First-principles data

MoP (P-6m2), (11-20) surface, 8.1 Å film; PBEsol; calculated Eg: 0.00 eV [measured: bulk MoP (P-6m2): band gap = 0 eV (a metal, no gap)]
boron nitride (BN), (10-10)-cut slab, film thickness ~9 Å; PBEsol; calculated Eg: 3.70 eV
Nb3CN2 (P-6m2); r²SCAN+D3(BJ); calculated Eg: 0.00 eV
TiCd (P4/nmm), (1 0 0) face, film thickness 10.0 Å; PBEsol; calculated Eg: 0.00 eV
cadmium thioindate (CdIn2S4) (I-4); PBEsol; calculated Eg: 1.46 eV [measured: CdIn2S4 (thiospinel, Fd-3m): band gap = 2.3 eV (powder, UV-vis/NIR diffuse reflectance)]
antimony arsenide (SbAs) (R3m), (11-20) face, film thickness 4.0 Å; LDA; calculated Eg: 0.00 eV [measured: bulk SbAs (R3m): band gap = 0 eV (metallic, no gap)]
ordered Cd0.2Hg0.2Zn0.6S (R3m), (11-20) face, film thickness 5.9 Å; HSE06; calculated Eg: 2.82 eV
ordered AlP0.25As0.25Sb0.5 (Cm), (0 1 0) face, film thickness 4.1 Å; r²SCAN; calculated Eg: 2.13 eV
alpha-beryllium monoxide; HSE06@PBE; calculated Eg: 9.52 eV [measured: band gap = 10.6 eV]
Si2CN4 (Aea2), (1 0 0) face, film thickness 8.3 Å; LDA; calculated Eg: 3.46 eV
ellisite (Tl3AsS3) (R3m); LDA; calculated Eg: 1.09 eV
ordered Sn0.5Ge0.5Se (P2_1/m), 2D slab, layer number N = 1; HSE06@PBE; calculated Eg: 1.23 eV
ordered GaTe0.5Se0.5 (R3m); PBE+D3(BJ); calculated Eg: 0.34 eV [measured: GaTe0.5Se0.5 (alloy, monoclinic, C2/m): band gap = 1.8 eV (nanostructure, photoluminescence)]
NaTl-type LiZn (Fd-3m), (1 1 1) face, film thickness 10.5 Å; PBEsol; calculated Eg: 0.00 eV
PbHgTe2 (R3m), sheet, 3 layers; SCAN; calculated Eg: 0.22 eV
ordered Ga0.8Al0.2P0.2As0.8 (Cm), (0 1 0) face, film thickness 7.9 Å; r²SCAN; calculated Eg: 1.32 eV
disilver sulfide (Ag2S) (P4_32_12), (1 0 0) face, film thickness 8.9 Å; r²SCAN+SOC; calculated Eg: 1.21 eV [measured: bulk Ag2S (monoclinic, P21/c): band gap = 1.0 eV]
ordered Zn0.5Cd0.5CO3 (R-3); GW (G0W0@PBE); calculated Eg: 5.51 eV
xenotime yttrium(III) phosphate, (1 1 0) face, film thickness 12.2 Å; LDA; calculated Eg: 4.74 eV [measured: bulk YPO4 (I41/amd): optical gap = 8.55 eV (powder, 7 K, exciton peak in VUV luminescence excitation spectrum)]
Hg4Zn2Se3Te3 (Pm); PBE; calculated Eg: 0.00 eV
HfSnO4 (P21/m); PBE; calculated Eg: 2.65 eV
TlNaF2 (R-3m), (11-20) face, film thickness 7.0 Å; PBEsol; calculated Eg: 3.14 eV
PdTa2S3TeSe2, 2D slab; AM05; calculated Eg: 0.00 eV
Ga2BSb3 (Cc); HSEsol; calculated Eg: 0.89 eV